First-principles data

DFT (r2SCAN) run on Nb2O5 in Cm finished: ρ_calc = 4.915 g/cc, unit cell dimension a = 12.69 Å, lattice constant b = 7.002 Å, unit cell dimension c = 7.159 Å, cell angle beta (conventional cell) = 122.1 °, first-shell ⟨d⟩ at the Nb site = 2.020 Å [observed: Nb2O5 (phase not stated): density 4.55 g/cm³]
DFT (PBEsol) run on Pd in Fm-3m, under biaxial strain of -2% in the (110) plane finished: atomic volume = 14.3 Å3/atom [observed: unstrained Pd (Fm-3m): volume 14.71 Å³/atom (diffraction)]
DFT (r2SCAN) run on HfO4V in P4/mmm finished: atomic volume = 9.8 Å3/atom
SevenNet-l3i5 (machine-learned potential) run on HfNNbO3 in P21, under biaxial strain of -1.5% in the (001) plane finished: total energy per atom referenced to zero strain = 6.079 meV per atom, average in-plane stress (tensile positive) = -5.737 GPa
PBE+D3(BJ) run on rhombohedral InSe, at 3 GPa finished: lowest q = 0 optical phonon frequency ν_opt (minus sign if imaginary) = 40.69 cm^-1
HSEsol run on Mg2CdZn2Te5 in Imm2 finished: calculated energy band gap = 2.20 eV
DFT (PBEsol) run on Cd3Y in Fm-3m, at 1 GPa finished: lowest q = 0 optical phonon frequency ν_opt (minus sign if imaginary) = 102.5 cm^-1
DFT (PBE) run on CrDySn in Pnma finished: E_form = -0.27 eV per atom
DFT (PBEsol) run on Mg4N4Sn in P-43m finished: lowest q = 0 optical phonon frequency ν_opt (minus sign if imaginary) = 190.7 cm^-1, birefringence (ne − no) = 0.000
PBE+D3(BJ) run on CdS2Sn in R3m, +1.5% [1-100] uniaxial strain finished: calculated energy band gap = 0.60 eV
DFT (PBE) run on Ir2TiZn in Fm-3m, under biaxial strain of -1.6% in the (111) plane finished: atomic volume = 14.1 Å3/atom
DFT (PBEsol) run on InGaSb2 in P3m1, -3% uniaxial strain along [11-20] (remark: without LO-TO splitting) finished: ω_max(Γ) = 209 cm^-1
rev-vdW-DF2 run on rock-salt GeS finished: E_form = -0.35 eV per atom [observed: GeS (orthorhombic, Pnma): formation enthalpy -69 kJ/mol]
SevenNet-l3i5 (machine-learned potential) run on ordered PdGe0.25Si0.75 in R3 finished: lowest q = 0 optical phonon frequency ν_opt (minus sign if imaginary) = 68.06 cm^-1
DFT (PBEsol) run on AgCuSn2 in Pmma finished: E_form = -0.02 eV per atom
r²SCAN+SOC run on O3Tc in Pm-3m finished: Fermi velocity averaged over the Fermi surface = 7.769 10⁵ m/s, polycrystalline shear modulus in the Voigt-Reuss-Hill approximation = 126.1 GPa, VRH-averaged elastic modulus E = 321.1 GPa, elastic constant C11 = 586.4 GPa, elastic constant C12 = 60.77 GPa, elastic constant C44 = 73.32 GPa
PET-OMat-S (machine-learned potential) run on Co7Cu3 in Amm2, -1% [010] uniaxial strain finished: atomic volume = 11.1 Å3/atom
DFT (PBEsol) run on wurtzite CdTe in P63mc finished: bulk modulus B0 = 41 GPa [observed: CdTe (cubic ZnS type, F-43m): bulk modulus 42 GPa (mean cation polyhedral modulus, equals crystal's by symmetry)]
rev-vdW-DF2 run on InBNP in P3m1 finished: N(E) within ~0.2 eV of EF = 0.358 states/eV per atom
DFT (r2SCAN) run on Pb3CdS4 in Pmmm, +1% biaxial strain in the (001) plane finished: unit cell dimension a = 4.152 Å, lattice constant b = 5.948 Å, unit cell dimension c = 8.225 Å, ρ_calc = 7.049 g/cc, average nearest-neighbor distance = 2.871 Å, shortest Cd–neighbor distance in the first coordination shell = 2.792 Å
GLLB-SC run on ordered Ta0.5Nb0.5VO5 in Pm, under biaxial strain of +1% in the (100) plane (remark: doubtful) finished: me* = 1.78 mₑ
DFT (r2SCAN) run on Cu2Br3 in R-3c finished: magnetic moment = 0.20 μB/atom
GFN1-xTB (tight binding) run on ordered W0.25Mo0.75S1.25Se0.75 in Cm, under biaxial strain of +2.4% in the (100) plane finished: hole effective mass (harmonic mean over directions) = 1.253 mₑ
HSE03 run on Sn2SeTe, sheet finished: ionization potential (IP) = 4.13 eV